The (111) surface of Ti2IrCuSn2 in I-42d was studied in r²SCAN (remark: may be polar), where its specific surface energy equals 1.84 J/m².
ZrIrPt in Pnma, orthorhombic was studied in r²SCAN, where its V/N equals 16.7 Å^3/atom.
Within r2SCAN+rVV10, LaIr in P4/mmm, tetragonal is found to have a formation enthalpy of -0.60 eV/atom.
Within r²SCAN, La3Nb2N6 in I4/mmm is found to have a V/N of 15.2 Å^3/atom. In experiments on it, the volume is 15.17 Å³/atom (155 K, diffraction).
Within r²SCAN, SmPd2P2 in I4/mmm is found to have a formation enthalpy of -1.05 eV/atom.
ZrNi2P2 in P-3m1, trigonal was studied in r²SCAN, where its ρ equals 6.28 g/cc, its signed distance to the hull of all other phases (positive above) equals 11 meV atom⁻¹, its cohesion energy equals 5.35 eV/atom and its total density of states (TDOS) at EF equals 0.72 per eV per atom.
Within GGA-PBE, Ta3Nb2Sn2Te2 in Cm, monoclinic is found to have a formation enthalpy of -0.15 eV/atom.
Within VASP (PBE), F/Si(111) at −1.2% strain (remark: counted from the hydrogen-terminated face) is found to have a surface stress change Δτ of -0.380 N/m.
Within r²SCAN, Ca2ScPt5B2 in P4/mbm, tetragonal is found to have a V/N of 15.8 Å^3/atom.
Hf2NS2 in R-3m, rhombohedral was studied in r²SCAN, where its total magnetic moment per atom equals 0.00 μB per atom.
Within r²SCAN, SrSbF5 in Pbcm, orthorhombic is found to have a V/N of 15.5 Å^3/atom. When it is measured, the volume is 15.55 Å³/atom (diffraction).
RbBa3(N3)Te3 in P21/m was studied in HSE, where its calculated bandgap energy equals 2.42 eV.
ScIrB4 in P-6m2, hexagonal was studied in r²SCAN, where its V/N equals 9.9 Å^3/atom.
GaInP2 (thickness 0.95 µm, doping 3e16 cm⁻³) was studied in golden-rule ionisation rates on PBE orbitals with energies matched to HSE06, where its electron ionization threshold Eth equals 3.40 eV.
Within r2SCAN+D3, LaHBr2 in P6_3/mmc, hexagonal is found to have a V/N of 25.6 Å^3/atom.
Within GGA-PBE, the (221) facet of La3Al in Pm-3m, cubic is found to have a specific surface energy of 0.82 J/m².